Simulation summary

formula	symmetry	experimental value	method	result
CsSbClF3	I-42m	volume = 23.79 Å³/atom (diffraction)	r2SCAN	cell volume per atom 23.9 Å^3/atom
Zr₄Fe₇Ge₆	Im3̄m, #229	-	r2SCAN	Zr 4d orbital occupancy per atom 3.2; barycentre of the filled part of the Zr 4d band referenced to the Fermi energy -2.45 eV; Fe 3d orbital occupancy per atom 6.8; barycentre of the filled part of the Fe 3d band referenced to the Fermi energy -2.32 eV; Ge 4s orbital occupancy per atom 1.4; barycentre of the filled part of the Ge 4s band referenced to the Fermi energy -9.30 eV
Tl₂ZnVF₆	Fm3̄m, #225	-	r2SCAN+U shifted to the HSE06 gap	absorption coefficient at 589 nm from direct transitions 0.00 per μm; ideal solar cell efficiency for a 0.5 μm thick absorber with direct absorption only 1.5 %
Ni₄Zn	I4/m, #87	-	r2SCAN	elastic stiffness C11 286 GPa; elastic stiffness C12 136 GPa; elastic stiffness C13 164 GPa; elastic stiffness C33 259 GPa; elastic stiffness C44 125 GPa; elastic stiffness C66 94.6 GPa